Simulation summary

Al<sub>3</sub>Co<sub>3</sub>Li<sub>3</sub>Nb<sub>2</sub>V (Imm2) / optPBE-vdW (remark: doubtful) / electron effective mass m* 0.38 m_0
MgRhTiTl (F-43m) / PBEsol (remark: doubtful) / ε<sub>∞</sub> (isotropic average) 26.87 / long-wavelength index of refraction (isotropic average) 5.184
NbV<sub>2</sub>Zn<sub>3</sub> (C2/m) / HSE06 / theoretical bandgap energy 0.00 eV
In3AlSe6 (R3), +1.5% biaxial strain in the (0001) plane, other dimensions held / r2SCAN (remark: without LO-TO splitting) / highest optical phonon frequency at Γ 237 1/cm
Au<sub>3</sub>Pt (Pmm2) / HSE06 / enthalpy of formation 0.03 eV atom⁻¹
Bi<sub>3</sub>O<sub>4</sub>Se<sub>2</sub>Y (Amm2) / mBEEF (remark: doubtful) / electron effective mass m* 0.34 m_0
Ga<sub>4</sub>PSb<sub>3</sub> (P-43m) / r2SCAN / theoretical bandgap energy 0.22 eV
Co<sub>5</sub>NiPt<sub>3</sub> (P31m) / PBEsol / mixing energy relative to Ni<sub>2</sub>Pt and Co<sub>2</sub>Pt in the P-3m1 structure -3.030 meV atom⁻¹ / ν<sub>VRH</sub> 0.297 / longitudinal sound speed in the polycrystalline material 5.377 km/s / transverse acoustic velocity v<sub>T</sub> in polycrystalline form 2.891 km/s / Debye temperature from elastic wave velocities 416.1 K
Sn2Ge2S2TeSe (Pm) / rev-vdW-DF2 / cell volume per atom 25.2 A^3/atom
F<sub>8</sub>MoOW (Cm) / LDA / maximum atom-resolved spin moment 1.196 Bohr magnetons
HfN (P63/mmc) / r2SCAN / density of states within about 0.4 eV of the Fermi energy 0.236 states/eV per atom / free-carrier plasma energy averaged over all directions 5.417 eV / in-plane Drude plasma frequency 3.758 eV / ω<sub>p</sub> ∥ c 7.732 eV / orientation-averaged ρλ product 12.86 10⁻¹⁶ Ω m² / basal-plane ρλ 28.39 10⁻¹⁶ Ω m²; vs expt.: HfN (Fm-3m): plasma energy = 8.09 eV (film, 295 K, Drude-Lorentz fit to published optical spectra), plasma energy = 8.01 eV (film, 295 K, Drude-Lorentz fit to published optical spectra)
Al<sub>3</sub>As<sub>2</sub>GaSb<sub>2</sub> (Pmm2) / r2SCAN+D4 / cell volume per atom 25.7 A^3/atom